Simulation summary

[vdW-DF-C09] lithium hexafluoroferrate (space group P-31m), neutral F vacancy, calculated in a cell of 30 atoms: net μ_spin per cell = 14 μB, highest spin moment of any atom = 4.057 μB
[PBE] MgZn2O3 (space group I-4m2), under -2.4% of biaxial strain in the (001) plane: calculated widest gap in the density of states around EF = 1.397 eV, calculated occupied-unoccupied gap = 1.397 eV [measured: MgZn2O3 (alloy, P63mc): band gap 3.99 eV (film, optical transmission)]
[PET-OMat-S+D3(BJ) (machine-learned potential)] ordered Sn0.5Ge0.5S2 (space group P2/m), nanosheet, 1 ML: E_f = -0.36 eV atom⁻¹
[PBE] PtPdSi2 (010) surface (space group Pmc2_1), film thickness 6.1 Å: density of electronic states g(E) within roughly 0.2 eV on either side of the Fermi level = 0.500 states/eV per atom
[PBEsol] ordered Na0.75Li0.25S (space group P-6m2) (remark: doubtful): static relative permittivity = 8.9
[PBEsol] Ta3NbC3 (space group R3m), N substituting for C (site 2 of 3), 1 in 12: density of electronic states g(E) within roughly 0.4 eV on either side of the Fermi level = 0.315 states/eV per atom
[PBEsol] diplatinum silicide (100) surface (space group I4/mmm), film thickness 5.9 Å (remark: doubtful): density of electronic states g(E) within roughly 0.2 eV on either side of the Fermi level = 0.379 states/eV per atom
[PBE] BaAg2SnSe4 (space group I222): volume = 29.5 Å³/atom [measured: volume 27.81 Å³/atom (298 K, diffraction)]
[PBE] chalcopyrite silver gallium selenide (space group I-42d), Cd substituting for Ag, doped with 12.5% cadmium: unit cell dimension a = 6.060 Å, c = 11.46 Å, mean dopant–neighbour distance over the 4 closest atoms = 2.708 Å, volume change per atom = 1.726 %
[PET-OMAD-S (machine-learned potential)] HfTi2N3 (10-10) surface (space group P-3m1), film thickness 10.7 Å: E_surf = 2.91 J m-2
[PBE] CdSiN2 (space group R3m), O substituting for N (4-fold site), 1-in-14 replacement: substitution energy E_sub = -3.31 eV
[PBE] InGaNAs (11-20) surface (space group P3m1), film thickness 7.5 Å: ionization energy = 5.06 eV
[revTPSS] α-cristobalite silica (100) surface, film thickness 7.6 Å: conduction band minimum below the vacuum level = 2.14 eV [measured: SiO2 (amorphous): electron affinity 0.9 eV (298 K)]
[PBE] TaVO4 (010) surface (space group Cmmm), film thickness 13.5 Å: density of electronic states g(E) within roughly 0.2 eV on either side of the Fermi level = 0.541 states/eV per atom, DOS spin polarization near EF = 98.30 %, highest spin moment of any atom = 1.776 μB
[PBEsol] Ag2Se (space group P212121): volume = 19.1 Å³/atom [measured: volume 19.86 Å³/atom (290 K, diffraction)]
[PBE] silver (110) surface (space group Fm-3m), film thickness 8.8 Å: density of electronic states g(E) within roughly 0.2 eV on either side of the Fermi level = 0.295 states/eV per atom